First-principles data

## Cs (space group Im-3m)
PET-OMAD-S (machine-learned potential) results
V/N: 109.1 Å3/atom
experiment: volume 110.45 Å³/atom (5 K, diffraction)

## Cr3Si-type V3Au
DFT-r2SCAN results
remark: doubtful: it includes the strain energy of another functional's geometry
formation energy per atom: -0.05 eV atom⁻¹

## monoclinic Ge2BiSb3Te8 (space group Pm)
rev-vdW-DF2 results
a: 7.457 Å
lattice constant b: 4.294 Å
unit-cell edge length c: 14.04 Å
ρ_calc: 6.534 g cm⁻³
mean nearest-neighbour distance: 2.984 Å
cell angle beta (conventional cell): 100.2 degrees

## Pb2ZrHfO6 (space group P4/mmm)
MACE-MPA-0 (machine-learned potential) results
c44: 65.86 GPa
isotropic Poisson ratio (VRH): 0.293
isotropic aggregate VP: 5.548 km s⁻¹
transverse elastic wave velocity in the polycrystal: 3.004 km s⁻¹
ΘD (elastic): 408.1 K

## monoclinic KH2PO3Se (space group Cm)
DFT-PBEsol results
formation energy per atom: -1.55 eV atom⁻¹

## rhombohedral Ga2TeSe (space group R3m), at a pressure of 8 GPa
SevenNet-0+D3(BJ) (machine-learned potential) results
lowest zone-center optical phonon frequency (negative if imaginary): 34.07 cm⁻¹

## monoclinic Al4P3As (space group Cm)
GFN1-xTB (tight binding) results
remark: without LO-TO splitting
highest-frequency Γ mode without LO–TO splitting: 395 cm⁻¹

## CoAl (space group R-3m), spins ferromagnetic
DFT-r2SCAN results
remark: doubtful
V/N: 12.4 Å3/atom

## MgCdIn4O8 (space group F-43m), -3% uniaxial strain along [110]
SevenNet-0 (machine-learned potential) results
strain energy Es: 4.929 meV atom⁻¹
σ (uniaxial, tension positive): -3.791 GPa

## trigonal Al4TeSe2S (space group P3m1)
MACE-MPA-0+D3(BJ) (machine-learned potential) results
c44: 10.28 GPa
isotropic Poisson ratio (VRH): 0.277

## MoBr3 (space group P63/mcm), +1.6% biaxial strain in the (10-10) plane
PBE+D3(BJ) results
unit-cell edge length c: 6.058 Å
ρ_calc: 4.859 g cm⁻³
mean nearest-neighbour distance: 2.588 Å
minimum first-shell distance around Mo: 2.587 Å
maximum first-shell Mo–neighbour separation r_max: 2.589 Å
strain component in the direction normal to (10-10): -0.742 %
experiment: unstrained MoBr3 (hexagonal, P63/mcm): density 4.89 g/cm³ (298 K)

## tetragonal Na6AsPSe8 (space group P-4)
HSE06@PBE results
calculated minimum direct energy gap: 1.509 eV

## trigonal TiSiC2 (space group P3m1), biaxially strained by +0.75% in the (0001) plane
DFT-PBEsol results
a: 3.265 Å
unit-cell edge length c: 5.002 Å
ρ_calc: 3.595 g cm⁻³
mean nearest-neighbour distance: 1.916 Å
minimum first-shell distance around Si: 1.880 Å
maximum first-shell Si–neighbour separation r_max: 1.942 Å

## SrCaSn2O6 (space group Fm-3m)
DFT-PBEsol results
remark: doubtful
hole effective mass (harmonic mean over directions): 0.976 m_0

## WMoS4, 2D sheet, +1.5% in-plane uniaxial strain perpendicular to the shortest lattice vector
DFT-r2SCAN results
conduction band minimum below the vacuum level: 4.35 eV

## rock-salt potassium iodide
DFT-PBEsol results
remark: without LO-TO splitting
highest-frequency Γ mode without LO–TO splitting: 99 cm⁻¹
experiment: KI (Fm-3m): highest zone-centre phonon 101 cm⁻¹ (film, far-infrared transmission)

## LiMo3S6 (space group P-3m1)
PBE+D3(BJ) results
a: 3.202 Å
unit-cell edge length c: 17.88 Å
ρ_calc: 5.097 g cm⁻³
mean nearest-neighbour distance: 2.425 Å

## MnCoPt6 (space group P4/mmm)
DFT-PBEsol results
V/N: 14.3 Å3/atom

## I-gold(I) bromide, biaxially strained by +2% in the (110) plane, cell otherwise fixed
PBE+D3(BJ) results
strain energy Es: 2.710 meV atom⁻¹
average in-plane normal stress (+ tensile, − compressive): 0.711 GPa

## rutile titanium dioxide
SevenNet-l3i5 (machine-learned potential) results
V/N: 10.7 Å3/atom
experiment: volume 10.39 Å³/atom (300 K, diffraction)

## AlSb (space group Cm), started as Cm
DFT-HSE06 results
calculated band-gap energy: 0.00 eV
experiment: AlSb (zincblende, F-43m): band gap 1.58 eV (300 K)

## rhombohedral HfSn3Se8 (space group R-3m)
MACE-MPA-0 (machine-learned potential) results
c44: 14.37 GPa
isotropic Poisson ratio (VRH): 0.258
isotropic aggregate VP: 2.958 km s⁻¹
transverse elastic wave velocity in the polycrystal: 1.690 km s⁻¹
ΘD (elastic): 183.9 K

## Pt3NiGe2Si2 (space group Pm)
DFT-PBE results
formation energy per atom: -0.54 eV atom⁻¹

## monoclinic Sc5InN6 (space group P2/m), +1% uniaxial deformation along [010]
MACE-MPA-0 (machine-learned potential) results
V/N: 11.8 Å3/atom

## monoclinic IrPdGe2 (space group P2_1)
DFT-r2SCAN results
remark: doubtful: it includes the strain energy of another functional's geometry
formation energy per atom: -0.19 eV atom⁻¹

## WTi3Si3Ge (space group Pm), +2.4% biaxial strain in the (001) plane, other dimensions held
DFT-r2SCAN results
mean nearest-neighbour distance: 2.636 Å
minimum first-shell distance around Si: 2.602 Å
maximum first-shell Si–neighbour separation r_max: 3.107 Å

## Na2Si2O5 (space group P4/mmm), +1% biaxial strain in the (100) plane
DFT-PBE results
unit-cell edge length c: 7.645 Å
ρ_calc: 3.403 g cm⁻³
mean nearest-neighbour distance: 1.877 Å
minimum first-shell distance around O: 1.705 Å
maximum first-shell O–neighbour separation r_max: 1.752 Å
strain component in the direction normal to (100): -2.734 %
experiment: unstrained Na2Si2O5 (monoclinic, P21/c): density 2.6 g/cm³

## tetragonal Mo5B2Si (space group I4/mcm)
revPBE results
DOS near EF (about ±0.4 eV): 0.623 states/eV per atom

## PbCd5S2Se4 (space group Cm), +1.5% uniaxial strain along [010]
DFT-PBEsol results
remark: doubtful
hole effective mass (harmonic mean over directions): 0.881 m_0

## monoclinic GeSi2N4 (space group Pm), -3% uniaxial deformation along [001]
DFT-PBE results
remark: doubtful
strain energy Es: 8.303 meV atom⁻¹

## cubic FeIr3 (space group Pm-3m)
DFT (LDA) results
calculated band-gap energy: 0.00 eV

## rhombohedral Tl2CdSe2O6 (space group R-3m)
revTPSS results
hole effective mass (harmonic mean over directions): 1.485 m_0